InPdTiLi [F-43m] | DFT (r2SCAN) | volume per atom: 15.9 Å^3/atom
TiO<sub>2</sub>(B), +1% strain applied along the [001] axis | DFT-PBEsol | volume per atom: 11.9 Å^3/atom [observed: unstrained TiO2 (P42/mnm): volume = 10.41 Å³/atom (diffraction)]
CsSbO<sub>2</sub> [C2/c] | DFT (r2SCAN) | volume per atom: 24.1 Å^3/atom
Ga<sub>2</sub>Cu<sub>2</sub>SeTe<sub>3</sub> [C2], (001) plane strained biaxially by -1.2% | DFT (r2SCAN) | volume per atom: 25.5 Å^3/atom
Ca2AuP [Fm-3m] | SOGGA11 | volume per atom: 23.9 Å^3/atom
ordered Cs<sub>0.5</sub>Rb<sub>0.5</sub>Te [Pmc2<sub>1</sub>] | DFT-PBEsol | volume per atom: 40.5 Å^3/atom
ordered Mg<sub>0.25</sub>Cd<sub>0.75</sub>Se [P-43m] | DFT (r2SCAN) | volume per atom: 28.2 Å^3/atom
K3Rh3TeSe5 [Cm] | DFT (r2SCAN) | volume per atom: 23.7 Å^3/atom
GaCdAsS [R3m] | DFT (LDA) | volume per atom: 23.1 Å^3/atom
ZrTe [P6<sub>3</sub>mc] | PET-OMAD-S (machine-learned potential) | volume per atom: 27.0 Å^3/atom [observed: ZrTe (P-6m2): volume = 23.68 Å³/atom (diffraction)]
AlCd<sub>8</sub> [I4/mmm] | SevenNet-l3i5 (machine-learned potential) | volume per atom: 22.2 Å^3/atom
Ba2InPO6 [Fm-3m], +1.5% biaxial strain in the (001) plane | PET-OMat-S (machine-learned potential) | volume per atom: 13.1 Å^3/atom
CoNb<sub>2</sub> [I4/mcm], (110) plane strained biaxially by +3% | DFT (r2SCAN) | volume per atom: 15.7 Å^3/atom
Na2MgC2O6 [R-3] | DFT-PBEsol | volume per atom: 10.4 Å^3/atom [observed: volume = 10.54 Å³/atom (diffraction)]
CuAg<sub>5</sub> [P-3m1] | EAM (force field) | volume per atom: 16.4 Å^3/atom
ordered GaAs<sub>0.875</sub>Sb<sub>0.125</sub> [P-4m2] | DFT-PBEsol | volume per atom: 23.3 Å^3/atom
ZrKCsF<sub>6</sub> [P312], (10-10) plane strained biaxially by -3% | DFT-PBEsol | volume per atom: 22.2 Å^3/atom
Zn<sub>2</sub>Au<sub>2</sub>La [I4/mmm] | vdW-DF-cx | volume per atom: 20.5 Å^3/atom
PdSr<sub>3</sub>As<sub>4</sub> [Immm], (001) plane strained biaxially by +2.4% | SOGGA | volume per atom: 26.9 Å^3/atom
GaCuPtLa [R3m] | DFT (r2SCAN) | volume per atom: 20.4 Å^3/atom
MgTe [F-43m], +2.4% strain applied along the [110] axis | DFT (r2SCAN) | volume per atom: 34.0 Å^3/atom [observed: unstrained MgTe (P63mc): volume = 32.42 Å³/atom (diffraction)]
ZnSn<sub>2</sub>O<sub>3</sub> [P2<sub>1</sub>/m] | SevenNet-l3i5 (machine-learned potential) | volume per atom: 19.1 Å^3/atom
Hf3VO8 [Immm] | DFT-PBEsol | volume per atom: 11.8 Å^3/atom
ZnIrLa [P-6m2], +2.4% strain applied along the [1-100] axis | DFT (LDA) | volume per atom: 20.8 Å^3/atom